According to rev-vdW-DF2, ordered TiMoSe0.5Te3.5 (space group P3m1) has a cell parameter a of 3.608 Å, a unit-cell parameter c of 27.36 Å, a mass density of 6.782 g cm⁻³, a mean distance to the closest neighbouring atom of 2.725 Å, a shortest Mo nearest-neighbour distance of 2.746 Å and a largest Mo–ligand distance in the first coordination shell of 2.750 Å. Measurements on BaTiO3 (Pm-3m) find a = 4.01 Å (cubic, above 120 C) and a density of 6.017 g/cm³ (cubic, above 393 K). According to GGA-PBEsol, cubic BaTiO3 (space group Pm-3m) has a cell parameter a of 3.973 Å, a mass density of 6.176 g cm⁻³ and a mean distance to the closest neighbouring atom of 2.151 Å. At the GGA-PBE level, Sr2BiTaO6 (space group P4/mmm) shows a cell parameter a of 4.277 Å, a unit-cell parameter c of 8.566 Å, a mass density of 7.007 g cm⁻³ and a mean distance to the closest neighbouring atom of 2.247 Å. According to GGA-PBE, ordered Ta2Mo0.5W0.5Co (space group P4/mmm) (+2.25% isotropic strain within the (110) plane) has a cell parameter a of 4.481 Å, a unit-cell parameter c of 6.468 Å, a mass density of 14.35 g cm⁻³, a mean distance to the closest neighbouring atom of 2.762 Å, a shortest Mo nearest-neighbour distance of 2.761 Å and a largest Mo–ligand distance in the first coordination shell of 2.761 Å. At the GGA-PBE level, FeGeSi3 (space group Pnma) shows a cell parameter a of 6.823 Å, a unit-cell parameter b of 8.251 Å and a unit-cell parameter c of 5.444 Å. At the GGA-PBEsol level, Ba2TiSnO6 (space group P4/mmm) shows a cell parameter a of 5.716 Å, a unit-cell parameter c of 4.062 Å, a mass density of 6.722 g cm⁻³, a mean distance to the closest neighbouring atom of 2.163 Å, a shortest Ba nearest-neighbour distance of 2.858 Å and a largest Ba–ligand distance in the first coordination shell of 2.866 Å. Measurements on FePt2Ni (ferronickelplatinum, P4/mmm) find a density of 15.39 g/cm³ (calculated from X-ray cell). At the GGA-PBEsol level, FePt2Ni (space group Cmmm) shows a cell parameter a of 5.401 Å, a unit-cell parameter b of 7.176 Å, a unit-cell parameter c of 2.697 Å, a mass density of 16.04 g cm⁻³, a mean distance to the closest neighbouring atom of 2.619 Å and a shortest Fe nearest-neighbour distance of 2.619 Å. At the r²SCAN level, ordered Hf0.25Ti0.25Zr0.5O2 (space group P-1) (+1.5% isotropic strain within the (001) plane) shows a cell parameter a of 4.873 Å, a unit-cell parameter b of 5.816 Å, a unit-cell parameter c of 5.687 Å, a mass density of 6.015 g cm⁻³, a mean distance to the closest neighbouring atom of 2.025 Å and a shortest O nearest-neighbour distance of 1.967 Å. According to rev-vdW-DF2, InAgO (space group Pma2) (-1.6% uniaxial strain along [010]) has a cell parameter a of 6.935 Å, a unit-cell parameter b of 3.954 Å, a unit-cell parameter c of 8.356 Å, a mass density of 6.919 g cm⁻³, a mean distance to the closest neighbouring atom of 2.149 Å and a shortest In nearest-neighbour distance of 2.165 Å. In experiments on NaNO3 (R-3c) at ambient pressure, a = 5.07, c = 16.822 Å. In experiments on NaNO3 (soda-niter, R-3c) at ambient pressure, the density is 2.261 g/cm³. At the GGA-PBE level, nitratine (NaNO3) (space group R-3c) (at 6 GPa) shows a cell parameter a of 5.024 Å, a unit-cell parameter c of 15.36 Å, a mass density of 2.523 g cm⁻³, a mean distance to the closest neighbouring atom of 1.470 Å, a shortest N nearest-neighbour distance of 1.262 Å and a largest N–ligand distance in the first coordination shell of 1.262 Å. According to GGA-PBEsol, Cu7Al (space group R-3m) has a cell parameter a of 2.581 Å, a unit-cell parameter c of 49.16 Å, a mass density of 8.287 g cm⁻³, a mean distance to the closest neighbouring atom of 2.526 Å, a shortest Cu nearest-neighbour distance of 2.517 Å and a largest Cu–ligand distance in the first coordination shell of 2.581 Å. At the GGA-PBEsol level, PtNiS2 (space group Pmmm) (-1.5% isotropic strain within the (001) plane) shows a cell parameter a of 3.202 Å, a unit-cell parameter b of 3.437 Å, a unit-cell parameter c of 5.977 Å, a mass density of 8.027 g cm⁻³, a mean distance to the closest neighbouring atom of 2.194 Å and a shortest Ni nearest-neighbour distance of 2.155 Å.